{"formula": "ThGeTe₄", "sg": "#36", "xc": "r2SCAN+rVV10", "calculated offset of the lowest direct gap above the band gap E_g in a free-standing single layer [eV]": 0.08, "depth of the highest occupied state below the vacuum level in an isolated layer [eV]": 5.50, "vacuum-level shift from one side of a freestanding layer to the other [eV]": 0.00, "calculated band gap increase from bulk to freestanding monolayer [eV]": 0.41, "areal magnetization of an isolated monolayer [μB per nm²]": 0}
{"formula": "Sr3Ga2O6", "sg": "I4/mmm", "case": "pH: 7", "xc": "a Pourbaix diagram (r2SCAN, with tabulated energies of ions and oxides)", "energy above the Pourbaix hull at pH = 7 and E = 1.23 V [eV atom⁻¹]": 0.47, "fraction of non-O, non-H atoms dissolved or released as gas at pH 7 and 1.23 V [%]": 60, "volume of O-bearing solid corrosion products normalized to the volume of material consumed (pH 7, 1.23 V)": 0.4}
{"formula": "MgZr₃N₄", "sg": "#139", "case": "(100) surface", "xc": "r2SCAN meta-GGA", "ΔE_ads of undissociated CH₄ at the r²SCAN level [eV]": -0.12}
{"formula": "Sr₃Al₂O₆", "sg": "#139", "case": "(001) surface", "xc": "the study of adsorption in HSE06 (starting from r2SCAN's structures)", "hybrid-DFT (HSE06) adsorption energy for *F [eV]": 1.51}